Simulation summary

Formula; Space group; System; Theory; Remark; Result; experimental value
HfFeNi6; P4/mmm; -1% uniaxial strain parallel to [001]; DFT (PBEsol); -; "near-Fermi-level density of states (DOS, window half-width ≈ 0.2 eV) 0.549 states/eV per atom; spin polarisation near the Fermi level -37.00 %; largest on-site spin moment 3.014 μB; E_strained − E_unstrained 0.593 meV atom⁻¹; uniaxial normal stress (compression negative) -1.622 GPa"; -
La2Mn2O5; Pbam; -; DFT (PBEsol); -; largest on-site spin moment 3.218 μB; -
Mn6O; P-31m; -; DFT (PBEsol); -; cell volume per atom 9.8 Å³ per atom; -
coesite (silica); -; -1.6% (010) biaxial strain; DFT (PBEsol); -; electron band mass 0.47 m_e; SiO2 (amorphous): electron mass 0.5 m_e (film, tunnelling effective mass, thermally grown thin oxide, Fowler-Nordheim tunnelling)
silver thioarsenate; Pmn21; -; MS-B86bl; doubtful; hole effective mass (harmonic mean over directions) 0.633 m_e; -
Ba2ZrSnO6; P4/mmm; -; PET-MAD-S 1.6+D3(BJ) (machine-learned potential); -; "elastic constant C44 95.45 GPa; ν_VRH 0.229; longitudinal sound speed in the polycrystalline material 6.627 km s⁻¹; transverse elastic wave velocity in the polycrystal 3.931 km s⁻¹; elastic Debye temperature θD 533.1 K"; -
ScWN3; Pmc21; -; RPA@r2SCAN; doubtful: it includes the strain energy of another functional's geometry; ΔHf -0.85 eV per atom; -
Mg2GeO4; I-42d; -; r2SCAN meta-GGA; -; cell volume per atom 12.1 Å³ per atom; Mg2GeO4 (Fd-3m): volume 10.01 Å³/atom (diffraction)
TaPtSi; F-43m; -; PET-OMat-S (machine-learned potential); -; softest optical mode frequency at q = 0 (negative if unstable) 169.3 cm-1; -
Fe4Ni3; I4/mmm; -3.6% uniaxial strain parallel to [001]; DFT (PBEsol); -; cell volume per atom 10.7 Å³ per atom; -
Ag6InSn; P-6m2; -; DFT (PBEsol); -; "reflectivity at 589 nm 76.52 %; refractive index at 589 nm 1.445; imaginary part of the refractive index at 589 nm 4.317; imaginary part of the refractive index at 193 nm 1.493"; -
NiZn2O4; Imma; (010)-plane biaxial strain: -2.25%, cell clamped out of plane; DFT (PBEsol); -; "E_strained − E_unstrained 15.09 meV atom⁻¹; mean biaxial stress (tension positive) -10.01 GPa"; -
carbon disulfide; Cmce; at p = 1 GPa; rev-vdW-DF2; -; "strong-absorption onset (α = 10 μm⁻¹) 2.785 eV; reflectivity at 589 nm 23.63 %; refractive index at 589 nm 2.892; imaginary part of the refractive index at 589 nm 0.000; refractive index at 193 nm 1.674; imaginary part of the refractive index at 193 nm 0.221"; -
strontium cobalt tungstate; Fm-3m; -; revTPSS; -; net magnetic moment μ 0.30 μB/atom; -
KYHfTiO6; F-43m; -; r2SCAN meta-GGA; -; electron band mass 0.55 m_e; -
Au2MoO4; Fd-3m; -; MGGAC; -; hole effective mass (harmonic mean over directions) 2.795 m_e; -